With HISS, we obtain for FeMn3B2 (iron manganese boride) in Fmm2 a volume of 8.3 Å³ per atom.

With r2SCAN+SOC, we obtain for Cu2IrGa intermetallic in P4/mmm a volume of 12.8 Å³ per atom.

With HSE, we obtain for LaSeCl in Pnma a volume of 25.2 Å³ per atom.

Calculations on A15 V3Si in Pm-3n with r2SCAN+D3(BJ)-ATM yield a volume of 12.7 Å³ per atom. In experiments on it, the volume is 13.15 Å³/atom (diffraction).

With HSE06+D3(BJ), we obtain for Pt3Se4Te2 in P3m1 a volume of 20.2 Å³ per atom.

With SG4, we obtain for Ga4P2AsSb in P3m1 a volume of 22.6 Å³ per atom.

Calculations on NbCu intermetallic in P2/m with SCAN+rVV10 yield a volume of 14.6 Å³ per atom.

Calculations on ordered RbMg0.5Hg0.5F3 in Fm-3m with GGA-PBEsol yield a volume of 15.7 Å³ per atom.

With r²SCAN, we obtain for ordered Hg0.25Mg0.75S0.5Te0.5 in R3m a volume of 28.4 Å³ per atom.

Calculations on Pd3Zn intermetallic in P-6m2 with HSE12s yield a volume of 14.8 Å³ per atom.

With GGA-PBEsol, we obtain for ordered BaS0.5Te0.5 in R3m a volume of 48.8 Å³ per atom.

With SevenNet-0 (machine-learned potential), we obtain for CrB-type CaSi (-2% uniaxial strain along [100]) a volume of 23.5 Å³ per atom. Experimentally, unstrained CaSi (Cmcm) has a volume of 24.22 Å³/atom (diffraction).

Calculations on wurtzite ZnO in P6_3mc (-1% biaxial strain in the (10-10) plane) with Tersoff (force field) yield a volume of 11.7 Å³ per atom. In the lab, unstrained ZnO (P63mc) shows a volume of 11.90 Å³/atom (293 K, diffraction).

With mBEEF, we obtain for Ti4CAs2N in P-3m1 a volume of 12.8 Å³ per atom.

Calculations on Sr2PtP in Amm2 with PET-OMat-S (machine-learned potential) yield a volume of 26.8 Å³ per atom.

Calculations on Mo3Cr intermetallic in Immm (+1% biaxial strain in the (001) plane) with GGA-PBEsol yield a volume of 14.5 Å³ per atom.